Calculated properties

formula  space group  case  theory  remark  result  lab value
cubic perovskite lanthanum scandate  -  -  LDA  -  energy per atom referenced to the P3m1 structure -59.24 meV atom⁻¹  -
ScAl₂B₃N₆  Amm2, #38  lattice parameters set to GaAl₂B₃N₆ values  PBE+D3(BJ)  -  average nearest-neighbor distance 1.569 Å; mean bond length between the Sc site and its 3 nearest neighbours 1.850 Å  -
Ni₂Pt₂GeSi₃  Pm, #6  ε_[010] = +0.8%, uniaxial  r²SCAN  doubtful: the k-mesh, or the interpolation on it, may be too coarse  near-Fermi-level density of states (DOS, window half-width ≈ 0.2 eV) 0.270 states/eV per atom  -
GaAlAs₂  P3m1, #156  ε_biax = +2% in the (0001) plane, all other strains zero  PBEsol  -  average nearest-neighbor distance 2.490 Å; shortest Ga–X distance (X in the first shell) 2.491 Å; longest Ga bond length in the first coordination shell 2.502 Å  -
Nb₅C₂N₃  R-3m, #166  -  r²SCAN  -  E_f -0.98 eV atom⁻¹  -
Ge6Si5C  P3m1  -  PET-MAD-S 1.6 (machine-learned potential)  -  c44 45.98 GPa; polycrystalline Poisson's ratio ν (Hill average) 0.247; empirical Vickers hardness estimate 7.890 GPa; v_L (polycrystal) 6.133 km/s; polycrystalline shear wave velocity 3.556 km/s; Debye temperature derived from elastic moduli 435.0 K  -
copper hydride  P6₃mc, #186  -2% (10-10) biaxial strain  PBEsol  -  frequency of the lowest Γ-point optical mode (negative values denote imaginary frequencies) 96.06 1/cm  -
Mg₂Cd₂SSeTe₂  Pmm2, #25  -  PBEsol  -  hole effective mass (harmonic mean over directions) 0.295 mₑ  -
Y₂Sc₂Al₃N₇  R-3m, #166  [1-100], [0001] shear strain component = +5.4%  PBE  -  average nearest-neighbor distance 2.173 Å; shortest Y–X distance (X in the first shell) 2.320 Å; longest Y bond length in the first coordination shell 2.397 Å  -
MgZn2O3  P63mc  at 12 GPa  r²SCAN  -  volume change -6.975 %  -
NbW₃Se₈  Imm2, #44  [001], [010] shear strain component = +1.5%  PBE+D3(BJ)  -  average nearest-neighbor distance 2.541 Å; shortest Se–X distance (X in the first shell) 2.531 Å; longest Se bond length in the first coordination shell 2.585 Å  -
L21 Co₂FeAl  -  -  revPBE  -  V/N 11.9 Å3/atom  -
wurtzite aluminum antimonide  -  +0.8% (0001) biaxial strain  r²SCAN  -  theoretical VBM–CBM gap 1.26 eV  unstrained AlSb (phase not stated): band gap = 1.6 eV (indirect, approximate absorption edge, optical absorption)
MnSTe  P-6m2  -  vdW-DF-C09  -  near-Fermi-level density of states (DOS, window half-width ≈ 0.2 eV) 0.656 states/eV per atom; degree of spin polarisation around E_F 58.66 %; max. atomic spin moment m_s 1.662 μ_B  -
nickel diarsenide  C2/c, #15  ε_[001] = +2%, uniaxial  GW (G₀W₀@PBE)  doubtful: the step to a band edge, which was taken from another method's bands, may not hold here  theoretical VBM–CBM gap 0.30 eV  unstrained NiAs2 (β, rammelsbergite, marcasite type, Pnnm): band gap = 0.05 eV (ceramic, thermal gap, approximate, from data at 400-500 K, resistivity vs temperature)
Gd₂Co₉C₆  P6/mmm, #191  -  PBE+U  -  V/N 10.6 Å3/atom  -
MnNiP  P-62m, #189  +1.6% (0001) biaxial strain  PBE  -  perpendicular strain ε_⊥ along the (0001) normal -1.743 %  -
wurtzite gallium phosphide  P6₃mc, #186  -0.8% (10-10) biaxial strain  GLLB-SC  -  hole effective mass (harmonic mean over directions) 0.290 mₑ  unstrained GaP (F-43m): hole mass = 0.6 m_e (single value)
Rb₂Ca₂Cl₅Br  Cmmm, #65  -  r²SCAN  doubtful  hole effective mass (harmonic mean over directions) 1.632 mₑ  -
RuCo₅  Amm2, #38  ε_biax = +3% in the (100) plane, all other strains zero  PBEsol  -  average nearest-neighbor distance 2.483 Å; shortest Co–X distance (X in the first shell) 2.469 Å; longest Co bond length in the first coordination shell 2.653 Å  -
WMoS4  -  sheet  r²SCAN  -  valence band maximum below the vacuum level 6.04 eV  -
NaTaSO₂  P4/mmm, #123  +2% (110) biaxial strain  LDA  -  energy difference ΔE with respect to the unstrained lattice 9.368 meV atom⁻¹; ⟨σ_∥⟩ (tension positive) 5.062 GPa  -
γ-copper iodide  F-43m, #216  -2% (111) biaxial strain  rSCAN  -  effective mass of electrons 0.18 mₑ  unstrained CuI (γ, zincblende, F-43m): electron mass = 0.3 m_e
CrVTe₄  P2/m, #10  [010], [001] shear strain component = +3.6%  vdW-DF-cx  -  net spin moment 0.61 μ_B/atom  -
InCuO  Cmme, #67  -  SevenNet-0 (machine-learned potential)  without LO-TO splitting  ω_max(Γ) 662 1/cm  -
Al2Ga2P3As  Pm  -  PBEsol  -  hole effective mass (harmonic mean over directions) 0.297 mₑ  -
SrTiN₂  P-6m2, #187  -  SevenNet-l3i5 (machine-learned potential)  -  E_f -0.43 eV atom⁻¹  -
alpha-cristobalite silica  P4₁2₁2, #92  -  PET-MAD-S 1.6 (machine-learned potential)  -  energy per atom referenced to the C2/c structure -2.59 meV atom⁻¹  -
indium phosphide  Pa-3, #205  -  HSEsol  -  theoretical VBM–CBM gap 0.26 eV  InP (zinc-blende, F-43m): band gap = 1.29 eV
WTi₃SSe₇  P3m1, #156  -  GFN1-xTB (tight binding)  doubtful: it relaxed to a cell whose proportions differ from the given one's by over 8%  frequency of the lowest Γ-point optical mode (negative values denote imaginary frequencies) -28.82 1/cm  -
tetrataenite (NiFe)  -  -0.75% (001) biaxial strain  AM05  -  net spin moment 1.60 μ_B/atom  unstrained Fe0.5Ni0.5 (alloy, Fm-3m): saturation moment per atom = 1.69 μB (experimental value quoted from Swartzendruber et al.)
HfZrTiN₃  Imm2, #44  ε_[100] = -0.8%, uniaxial  PET-OMAD-S (machine-learned potential)  -  energy difference ΔE with respect to the unstrained lattice 0.690 meV atom⁻¹; σ (uniaxial, tension positive) -2.589 GPa  -